Computed values

HSE06 run on Cu2BaGeS4 [I222] finished: calculated least direct gap = 1.62 eV; vs expt.: Cu2BaGeS4 (P3121): band gap = 2.49 eV (UV-vis diffuse reflectance)
HSE06 run on SnBa2TeS2 [Cm] finished: calculated least direct gap = 1.01 eV
r2SCAN+rVV10 run on TcAgCl6 [R-3] finished: energy of formation = -0.86 eV/atom
r2SCAN+U run on A-site-ordered perovskite Cr4Mn3BiO12 finished: volume = 10.2 Å³/atom
PBE run on PtCuAl3 [P3m1] finished: energy of formation = -0.59 eV/atom
r2SCAN+rVV10 run on BaP3 [C2/m] finished: density = 3.66 g/cm³, energy above competing phases = 75 meV/atom, cohesive energy = 3.99 eV/atom
r2SCAN run on Sr2Rh2Sn [Fdd2] finished: volume = 25.1 Å³/atom
HSE06 run on Cs3I2Cl3 [P4/mmm] finished: calculated least direct gap = 3.23 eV